r2SCAN run on PdGe₂ [Pnnm] finished: shear modulus = 48 GPa, elastic modulus = 126 GPa
r2SCAN run on Sc₄P₃Se [Cmmm] finished: shear modulus = 71 GPa, elastic modulus = 172 GPa
r²SCAN+D4 run on Th2SeI2 [R-3m] finished: shear modulus = 10 GPa, elastic modulus = 27 GPa
r²SCAN+rVV10 run on NaBaTeF [P4/nmm] finished: shear modulus = 19 GPa, elastic modulus = 49 GPa
r2SCAN run on HfNi₁₂Zn₃ [P4/mmm] finished: shear modulus = 83 GPa, elastic modulus = 219 GPa
r2SCAN run on rubidium tungstate [C2/m] finished: shear modulus = 10 GPa, elastic modulus = 27 GPa
r2SCAN run on FeZrSbO₆ [P312] finished: shear modulus = 102 GPa, elastic modulus = 262 GPa
r2SCAN run on Ca₅Al₂ [Ibam] finished: shear modulus = 20 GPa, elastic modulus = 48 GPa
r²SCAN+D4 run on Ge₄Se₃S [P-1] finished: shear modulus = 20 GPa, elastic modulus = 48 GPa
r²SCAN+U run on TlCrTeO₆ [P-31c] finished: shear modulus = 65 GPa, elastic modulus = 170 GPa
r2SCAN run on titanium tin carbide MAX phase finished: shear modulus = 100 GPa, elastic modulus = 245 GPa; vs lab value: shear modulus = 83.9 GPa, Young's modulus = 207.4 GPa
r2SCAN run on TiTaN [P4/nmm] finished: shear modulus = 100 GPa, elastic modulus = 265 GPa
r2SCAN run on Ti₅FeSb₂ [I4/mcm] finished: shear modulus = 61 GPa, elastic modulus = 158 GPa
r2SCAN run on wurtz-stannite Cu₂HgSiSe₄ finished: shear modulus = 26 GPa, elastic modulus = 68 GPa
r2SCAN run on LaCu₃S₃ [R-3] finished: shear modulus = 33 GPa, elastic modulus = 87 GPa
r2SCAN run on SrTe₃O₈ [P4₂/m] finished: shear modulus = 30 GPa, elastic modulus = 81 GPa
r²SCAN+rVV10 run on Sc2BiSe [P63/mmc] finished: shear modulus = 48 GPa, elastic modulus = 118 GPa
r²SCAN+D4 run on HfSe₅ [Cmcm] finished: shear modulus = 14 GPa, elastic modulus = 37 GPa
r2SCAN run on antiperovskite Er3TlC [Pm-3m] finished: shear modulus = 77 GPa, elastic modulus = 179 GPa
r²SCAN+rVV10 run on Ba2CdTe3 [Pnma] finished: shear modulus = 17 GPa, elastic modulus = 45 GPa
r2SCAN run on LuCuAsO [P4/nmm] finished: shear modulus = 35 GPa, elastic modulus = 92 GPa
r2SCAN run on ZnSc₂O₂ [I4/mmm] finished: shear modulus = 43 GPa, elastic modulus = 112 GPa
r2SCAN run on Mg2Au [P4/mmm] finished: shear modulus = 29 GPa, elastic modulus = 75 GPa
PBEsol run on SrCaTl [Pnma] finished: shear modulus = 13 GPa, elastic modulus = 34 GPa
r2SCAN run on Y₂IrGa [P2₁/m] finished: shear modulus = 21 GPa, elastic modulus = 59 GPa
r2SCAN run on Hf₄CN [P-3m1] finished: shear modulus = 69 GPa, elastic modulus = 181 GPa
r2SCAN run on MgFeAl₅ [P4/mmm] finished: shear modulus = 59 GPa, elastic modulus = 144 GPa
r2SCAN run on Gd2S3-type Sc2O3 [Pnma] finished: shear modulus = 76 GPa, elastic modulus = 200 GPa; vs lab value: Sc2O3 (Ia-3): Young's modulus = 227.6 GPa (sonic resonance); Sc2O3 (cubic, Ia-3): shear modulus = 90 GPa (293 K)
r2SCAN run on BaTi₂As₂O [P4/mmm] finished: shear modulus = 43 GPa, elastic modulus = 111 GPa
r²SCAN+rVV10 run on zircon-type scandium vanadate finished: shear modulus = 50 GPa, elastic modulus = 138 GPa
r²SCAN+U run on Na₅Mg₃Sb₂O₁₀ [P1] finished: shear modulus = 62 GPa, elastic modulus = 150 GPa
r²SCAN+rVV10 run on MgInAlS₄ [I-4] finished: shear modulus = 19 GPa, elastic modulus = 49 GPa